Formula	Space group	System	Theory	Remark	Result	lab value
HfZrTi2O8	I-4m2	-	PBE+U	-	theoretical smallest direct gap 3.613 eV	-
Ag3Li3F5Br	P3m1	-	DFT (PBEsol)	-	formation energy -1.75 eV/atom	-
manganese niobium oxide MnNbO4	Cmmm	-	PET-OMat-S (machine-learned potential)	not the ground state; without LO-TO splitting	highest zone-center phonon 737 cm-1	-
NiMo intermetallic	P-6m2	-	rev-vdW-DF2	-	density of states within about 0.2 eV of the Fermi level 0.984 states/eV per atom; mean Fermi velocity 4.387 10⁵ m/s	-
cubic perovskite BiAlO3	Pm-3m	at 2.5 GPa	RPBE	doubtful: it includes the strain energy of another functional's geometry	enthalpy relative to the R3c structure 33.45 meV/atom	-
Al2PAs	P3m1	-	DFT (PBEsol)	-	theoretical band gap 1.50 eV	-
cesium platinum carbide Cs2PtC2	P-3m1	-	DFT (PBE)	without LO-TO splitting	highest zone-center phonon 1778 cm-1	highest zone-centre phonon = 1835 cm⁻¹ (powder, Raman)
SbVSe4	P-6m2	magnetic moments reversed on every other (0001) plane	PBE+D3(BJ)	-	volume 22.3 Å³/atom	-
Mg4SnSiO8	P3m1	-	rigid-ion Morse (force field)	-	lowest optical phonon at the zone centre (negative if imaginary) -65.00 cm⁻¹	-
L1₀-ordered AgAu	-	(100) plane strained biaxially by +1%, remaining dimensions unchanged	revTPSS	-	density of states within about 0.2 eV of the Fermi level 0.251 states/eV per atom; mean Fermi velocity 11.44 10⁵ m/s	-
lead aluminum hafnium oxide PbAl2HfO6	R32	-	DFT (PBEsol)	-	hole mass (harmonic mean over directions) 1.314 m_e	-
Au4Ag intermetallic	C2/m	-	EAM (force field)	-	bulk modulus 154 GPa	-
potassium chromium platinum fluoride K4CrPtF12	R-3m	-	DFT (PBE)	-	formation energy -2.45 eV/atom	-
Si3C2Ge	P3m1	pressurized to 4 GPa	PET-OMAD-S (machine-learned potential)	-	volume 12.6 Å³/atom	-
TiO2	P6222	-	DFT-LDA	-	electron effective mass 1.13 m_e	TiO2 (anatase, I41/amd): electron mass = 1 m_e (smallest effective mass, slightly oxygen-deficient)
SnGeSi2O8	C2	-	PW91	-	volume 15.0 Å³/atom	-
HfMoN2	P-6m2	-	DFT (PBE)	-	elastic Debye temperature 592.3 K	-
hafnium niobium nitride Hf2Nb5N7	C2/m	-	r2SCAN meta-GGA	-	theoretical band gap 0.00 eV	-
rock-salt VN	Fm-3m	-	DFT-LDA	-	bulk modulus 364 GPa	VN (B1, Fm-3m): bulk modulus = 268 GPa (film on MgO substrate, may not reflect bulk value)
ZrSiO4	Cm	-	DFT-LDA	doubtful: it includes the strain energy of another functional's geometry	formation energy -3.24 eV/atom	ZrSiO4 (phase not stated): formation enthalpy = -2036 kJ/mol (298 K)
Ta6CN2	P312	(10-10) in-plane biaxial strain of +0.8%	r²SCAN+rVV10	-	density of states within about 0.2 eV of the Fermi level 0.288 states/eV per atom	-
AuAgSn	R3m	-	DFT (PBE)	-	density of states within about 0.2 eV of the Fermi level 0.359 states/eV per atom	-
CuAl3 intermetallic	C2/m	cell parameters taken from AgAl3	DFT-LDA	-	density of states within about 0.2 eV of the Fermi level 0.366 states/eV per atom	-
Mo2Se3Te	P3m1	(0001) plane strained biaxially by +1.5%, remaining dimensions unchanged	r2SCAN meta-GGA	-	theoretical smallest direct gap 0.989 eV	Mo2Se3Te (alloy, P63/mmc): optical gap = 1.42 eV (1 layer, photoluminescence peak)
gallium aluminum nitride GaAlN2	P3m1	(11-20) in-plane biaxial strain of +2%	DFT (PBEsol)	-	energy relative to the unstrained cell 10.65 meV/atom; mean in-plane stress, positive in tension 7.808 GPa	-
strontium zinc tin oxide SrZnSn2O6	R3	cell parameters taken from ZnCdSn2O6	DFT (PBE)	-	electron effective mass 0.23 m_e	-
VCa3CAs2	P-6m2	-	MACE-MPA-0 (machine-learned potential)	-	formation energy -0.24 eV/atom	-
tantalum molybdenum carbide TaMoC2	P4/mmm	+1% [110] uniaxial strain	PET-MAD-S 1.6 (machine-learned potential)	-	energy relative to the unstrained cell 1.740 meV/atom; uniaxial stress, positive in tension 5.294 GPa	-
CdZnO2	R3m	-	PET-MAD-S 1.6+D3(BJ) (machine-learned potential)	-	volume 13.7 Å³/atom	-
hexagonal MoP	-	(0001) in-plane biaxial strain of -1%	SevenNet-0 (machine-learned potential)	-	energy relative to the unstrained cell 2.122 meV/atom; mean in-plane stress, positive in tension -2.296 GPa	-
aluminum gallium oxide AlGaO3	R3c	(0001) in-plane biaxial strain of +1.2%	DFT-LDA	-	lowest optical phonon at the zone centre (negative if imaginary) 194.6 cm⁻¹; mean electronic relative permittivity 3.772; long-wavelength refractive index (mean over directions) 1.942; birefringence (extraordinary less ordinary index) -0.042	-
GeSi5	C2/m	+2% [010] uniaxial strain	HSE06 hybrid DFT	-	theoretical smallest direct gap 1.230 eV	-